Calculated properties

r2SCAN+rVV10 run on Cs2CaScI6 (#194) finished: mean atomic volume = 42.8 Å^3/atom
rev-vdW-DF2 run on BaPbO2 (#9) finished: mean atomic volume = 20.1 Å^3/atom
r2SCAN+rVV10 run on Li3AlGeO5 (#8) finished: mean atomic volume = 8.0 Å^3/atom
r2SCAN+U run on PbNiO3 (R3c) finished: mean atomic volume = 11.8 Å^3/atom
hybrid DFT (HSE06) run on Sr2NbO3N (#36) finished: mean atomic volume = 14.8 Å^3/atom
r2SCAN+rVV10 run on PdBr2 (#12) finished: mean atomic volume = 26.8 Å^3/atom; vs experiment: PdBr2 (C2/c): volume 27.39 Å³/atom (diffraction)
DFT (r2SCAN) run on LiAgO2 (#22) finished: mean atomic volume = 11.0 Å^3/atom
PBE0 run on KSc(SO4)2 (C2) finished: mean atomic volume = 13.8 Å^3/atom
DFT-PBE run on CrV4N5 (#187) finished: mean atomic volume = 8.5 Å^3/atom
r2SCAN+U run on NiCrF6 (Pn-3) finished: mean atomic volume = 12.3 Å^3/atom
DFT (r2SCAN) run on YPt2Ga2 (I4/mmm) finished: mean atomic volume = 18.0 Å^3/atom
r2SCAN+rVV10 run on CdSnSeCl2 (#63) finished: mean atomic volume = 25.8 Å^3/atom
HSEsol run on SrAg2TiSe4 (#23) finished: mean atomic volume = 25.1 Å^3/atom
DFT (r2SCAN) run on MnPd2F6 (#136) finished: mean atomic volume = 13.6 Å^3/atom
DFT (r2SCAN) run on InTiReO7 (#146) finished: mean atomic volume = 20.1 Å^3/atom
DFT (r2SCAN) run on Ca3InAs3 (#62) finished: mean atomic volume = 25.9 Å^3/atom
DFT (r2SCAN) run on Eu2PBr2 (#164) finished: mean atomic volume = 31.7 Å^3/atom
HSEsol run on TlTaSe3 (Cmc21) finished: mean atomic volume = 26.3 Å^3/atom
DFT (r2SCAN) run on Ca(O2)2 (I41/amd) finished: mean atomic volume = 14.1 Å^3/atom
DFT-PBE run on CaF2 (#129) finished: mean atomic volume = 13.4 Å^3/atom; vs experiment: CaF2 (Fm-3m): volume 13.59 Å³/atom (298 K, diffraction)
DFT (r2SCAN) run on Hf2MnSi2 (#127) finished: mean atomic volume = 16.3 Å^3/atom
DFT (r2SCAN) run on BaSmBi (I4/mmm) finished: mean atomic volume = 38.7 Å^3/atom
DFT (r2SCAN) run on Lu3SeSF5 (R3m) finished: mean atomic volume = 14.3 Å^3/atom
DFT-PBE run on Bi3IrBr2 (#63) finished: mean atomic volume = 32.9 Å^3/atom